Computed values

r2SCAN gives rock-salt ScS (Fm-3m) an electron-phonon coupling constant λ of 0.914 and an electrons' mean free path at 300 K of 2.606 nm. Experimentally, ScS (Fm-3m) has an electron–phonon coupling constant of 0.61 (rocksalt, ceramic, by McMillan's formula, specific heat with McMillan formula).
r2SCAN predicts that L12 Ni3Ge (Pm-3m) (at 8 GPa) (remark: doubtful) has an electron-phonon coupling constant λ of 0.112 and an electrons' mean free path at 300 K of 10.70 nm.
r2SCAN predicts that rock-salt ZrB (#225) has an electron-phonon coupling constant λ of 0.510 and an electrons' mean free path at 300 K of 6.906 nm.
PBEsol gives A15 Nb3Sb an electron-phonon coupling constant λ of 0.316 and an electrons' mean free path at 300 K of 5.943 nm. Experimentally, it has an electron–phonon coupling constant of 0.3 (A-15, average over Fermi surface, heat capacity).
PBEsol predicts that Al (Fm-3m) has an electron-phonon coupling constant λ of 0.407 and an electrons' mean free path at 300 K of 23.07 nm. When it is measured, the electron–phonon coupling constant is 0.38 (by McMillan's formula, inverted McMillan formula from Tc and the Debye temperature).
PBEsol predicts that hcp Os (under +0.75% shear between [0001] and [1-100]) has an electron-phonon coupling constant λ of 0.411 and an electrons' mean free path at 300 K of 8.660 nm. In the lab, unstrained Os (P63/mmc) shows an electron–phonon coupling constant of 0.39 (empirical, from tunnelling, Tc and specific heat).
r2SCAN predicts that CsCl-type IrAl (at p = 8 GPa) has an electron-phonon coupling constant λ of 0.092 and an electrons' mean free path at 300 K of 137.3 nm.
r2SCAN gives alpha-Ca (at p = 0.5 GPa) an electron-phonon coupling constant λ of 0.128 and an electrons' mean free path at 300 K of 22.94 nm.